Computed values

Calculations on tetragonal CaVMnP2 (space group I-4m2, tetragonal) with DFT (PBEsol) (remark: doubtful) yield a volume of 16 Å³ per atom. In the lab, unstrained CaO (Fm-3m) shows a volume of 13.92 Å³/atom (300 K, diffraction). With MACE-MPA-0 (machine-learned potential), we obtain for rock-salt CaO (space group Fm-3m, cubic) (-3.6% biaxial strain parallel to (110)) a volume of 13 Å³ per atom. With DFT (PBEsol), we obtain for BaTi2SnO6 (space group P4/mmm) a volume of 12 Å³ per atom. With PET-OMat-S (machine-learned potential), we obtain for monoclinic Lu3S4 (space group C2/m, monoclinic) a volume of 23 Å³ per atom. With optPBE-vdW, we obtain for orthorhombic IrCuZn6 (space group Pmm2, orthorhombic) a volume of 14 Å³ per atom. With DFT (r2SCAN), we obtain for trigonal MgCdTe2 (space group P-3m1, trigonal) a volume of 27 Å³ per atom. Calculations on tetragonal Hf2Ir2Co2GaAl (space group P-4m2, tetragonal) (-2.4% biaxial strain parallel to (001)) with DFT (PBEsol) yield a volume of 14 Å³ per atom. With SOGGA, we obtain for Hg3Zn3Se4Te2 (space group P3m1) a volume of 27 Å³ per atom.